Calculated properties

At the PET-OMat-S (machine-learned potential) level, SnGe [F-43m] shows a volume of 30.0 Å³/atom.
According to PBEsol, monoclinic Ga4PN3 [Cm] (remark: doubtful: it relaxed to a cell whose proportions differ from the given one's by over 8%) has a volume of 13.7 Å³/atom.
At the r2SCAN+rVV10 level, tetragonal potassium hexabromoselenate [I4/mmm] shows a volume of 30.9 Å³/atom. Experiment gives K2SeBr6 (Fm-3m) a volume of 30.91 Å³/atom (diffraction).
According to PBE+D3(BJ), Al2Ga2Sb3Bi [Pmm2] has a volume of 29.8 Å³/atom.
According to r2SCAN+D3(BJ), AlIn2GaN4 [P-42m] has a volume of 13.0 Å³/atom.
According to optB88-vdW, monoclinic ordered Zr0.25Ti0.75N [C2/m] has a volume of 10.3 Å³/atom.
According to PET-OMat-S (machine-learned potential), monoclinic TaPO5 [C2/c] has a volume of 13.4 Å³/atom. Experiment gives TaPO5 (P21/c) a volume of 14.08 Å³/atom (diffraction).
According to SevenNet-0 (machine-learned potential), orthorhombic lithium selenate [Cmcm] has a volume of 11.4 Å³/atom. In experiments on Li2SeO4 (R-3), the volume is 12.41 Å³/atom (diffraction).
At the PBEsol level, tetragonal TiCuAl2 [P4/mmm] shows a volume of 14.3 Å³/atom.
At the PBEsol level, rhombohedral ordered InP0.6Sb0.4 [R3m] shows a volume of 28.9 Å³/atom.
At the optB88-vdW level, ZB gallium arsenide shows a volume of 24.2 Å³/atom. As measured, it has a volume of 22.59 Å³/atom (diffraction).
At the PBEsol level, orthorhombic InAl2P3 [Imm2] shows a volume of 21.9 Å³/atom.
At the PBE level, monoclinic Co2NiSn2S2 [C2/m] (remark: doubtful) shows a volume of 16.6 Å³/atom.
According to MACE-MPA-0 (machine-learned potential), orthorhombic PdNiSi2 [Pmc2_1] has a volume of 13.4 Å³/atom.
According to MACE-MPA-0 (machine-learned potential), hexagonal CrNbC2 [P-6m2] has a volume of 10.0 Å³/atom.
At the PBE level, tetragonal TaRuCoAl [P4mm] shows a volume of 14.1 Å³/atom.